Simulation summary

formula; symmetry; case; theory; remark; E_vac − E_VBM [eV]; measured
trigonal ordered ZnSe0.5Te0.5; P3m1; (11-20) slab, 6.1 Å slab; WC; -; 5.63; -
rhombohedral Sn2BiNbO6; R3; sheet, 2L; MS2; doubtful; 5.10; -
InGa5Se6; -; sheet; PBEsol; doubtful; 5.83; -
diamond (C); -; (111) slab, H-terminated 10.3 Å slab; RPBE+D3; -; 3.50; -
PbSe; -; sheet; PBE; -; 4.52; -
rhombohedral ordered Mg0.5Zn0.5O; R3m; (11-20) slab, 4.8 Å slab; r2SCAN+rVV10; -; 5.62; -
LiF; -; (001) slab, 22.0 Å slab; PBEsol; -; 7.67; LiF (Fm-3m): ionisation energy = 12 eV (approximate value, top of F 2p valence band)
orthorhombic TiSiO4; Cmmm; (100) slab, 9.4 Å slab; LDA; -; 7.82; -
orthorhombic Sn2NBr; Pmn21; sheet, 1L; revPBE+D3(BJ); -; 5.44; -
rhombohedral ordered Hg0.8Zn0.2Te; R3m; (11-20) slab, 9.1 Å slab; r2SCAN; -; 5.21; -
pyrochroite H2MnO2; P-3m1; sheet, 3 layers; LDA; not the ground state; 1.97; -
Cr2Si2Te5S; -; sheet; LDA; doubtful; 5.44; -
BiSbSe3; -; neutral Se vacancy defect (next to 3 Bi and 3 Sb) in a sheet, 35 atoms per supercell; r2SCAN; doubtful; 5.56; -
MgZn2Te3; -; (100) film, about 11 Å thick ({110} on the underlying cubic axes), with Se for the outermost Te; r2SCAN+D3(BJ); -; 5.70; -
orthorhombic Sb2Te3; Pnma; sheet, 2L; HSE06@PBE; -; 4.74; -
orthorhombic Sb2Se3; Pnma; sheet, 2L; r2SCAN+D4; -; 5.13; Sb2Se3 (orthorhombic, Pbnm setting, Pnma): ionisation energy = 5.13 eV ((100) face, XPS valence band edge and secondary electron cut-off)